Formula & Symmetry & System & Method & Remark & Result & measured \\
\hline
tungsten trioxide & P-421m & [110]–[001] shear strain: +1.5% & DFT (PBEsol) & doubtful & hole mass (harmonic mean over directions) 1.669 m_e & - \\
KGdTe4 & P4/nbm & - & PBEsol+SOC & - & largest spin moment on one atom 6.708 μB; largest orbital moment on one atom, in size 0.124 μB & - \\
MgZrPd2 & I-4m2 & - & EAM (force field) & - & highest zone-centre vibration of the computed cell 297.6 cm⁻¹ & - \\
Cd3Zn3SSe5 & P3m1 & - & Stillinger-Weber (force field) & without LO-TO splitting & highest zone-center phonon 414 cm-1 & - \\
rhombohedral LaFeO3 & R-3c & +2% uniaxial strain along [11-20] & DFT (r2SCAN) & - & density 6.542 g/cm³; mean distance to the nearest neighbour 2.095 Å; mean transverse strain -0.543 % & unstrained LaFeO3 (orthorhombic perovskite, Pbnm, Pnma): density 6.705 g/cm³ (powder, XRD Rietveld refinement) \\
C6H2Br2N2O & P212121 & - & r2SCAN+D3(BJ) & - & volume 14.0 Å³/atom & volume 13.87 Å³/atom (200 K, diffraction) \\
La6InSe8 & Fm-3m & - & DFT (r2SCAN) & - & volume 30.1 Å³/atom & - \\
BaLaAlO4 & Imma & - & vdW-DF-C09 & - & calculated band gap 2.01 eV & - \\
CrBiS2 & R-3m & - & DFT (r2SCAN) & - & density of states within about 0.4 eV of the Fermi level 0.131 states/eV per atom; largest spin moment on one atom 2.870 μB & - \\
HfTiVS6 & P312 & - & rev-vdW-DF2 & - & formation energy -1.36 eV/atom & - \\
BaSrScBiO6 & R3 & - & DFT (r2SCAN) & - & formation energy -2.70 eV/atom & - \\
cadmium metastannate & R-3 & ordered R-3 structure with 62% unlike-atom pairs & DFT (r2SCAN) & - & volume 13.0 Å³/atom & - \\
Sn2CdS3 & Cmmm & Cmmm ordered phase & DFT (PBEsol) & - & bulk modulus 66 GPa & - \\
SrWF6 & R-3m & - & vdW-DF2 & - & formation energy -3.16 eV/atom & - \\
TaW2Cu & Fm-3m & - & DFT-LDA & - & calculated band gap 0.00 eV & - \\
LuAlO3 & R3m & - & rSCAN & - & hole mass (harmonic mean over directions) 0.861 m_e; median energy of the optical transitions 9.625 eV & - \\
ZrSnSSe3 & Cm & - & HISS & doubtful & calculated band gap 0.66 eV & - \\
RuNiCo4 & C2/m & on the lattice of RuIrCo4 & DFT (PBEsol) & - & mean distance to the nearest neighbour 2.444 Å; mean distance from the Ni site to its 12 nearest neighbours 2.581 Å & - \\
Sn3Ge5Si6 & Cm & - & PET-MAD-S 1.6 (machine-learned potential) & - & lowest optical phonon at the zone centre (negative if imaginary) 40.98 cm⁻¹ & - \\
Y3AgO & P4/mbm & - & PET-OMat-S (machine-learned potential) & - & lowest optical phonon at the zone centre (negative if imaginary) 47.11 cm⁻¹ & - \\
Sr2ZrHfO6 & P21/c & - & DFT (PBEsol) & - & calculated smallest direct gap 3.960 eV & - \\
silicon & Ia-3 & under uniaxial strain of +2.4% in the [001] direction & MS0 & - & energy relative to the unstrained cell 6.101 meV/atom; uniaxial stress, positive in tension 4.562 GPa & - \\
In3Al2P2Sb3 & R3m & under uniaxial strain of +2.4% in the [1-100] direction & DFT (r2SCAN) & - & lattice constant a 4.417 Å; lattice constant c 52.94 Å; density 4.674 g/cm³; mean distance to the nearest neighbour 2.591 Å; shortest distance from Al to its first shell of neighbours 2.361 Å; longest distance from Al to its first shell of neighbours 2.693 Å & - \\
Co4NiAl5 & P4/mmm & - & MS1 & doubtful: it includes the strain energy of another functional's geometry & formation energy -0.67 eV/atom & - \\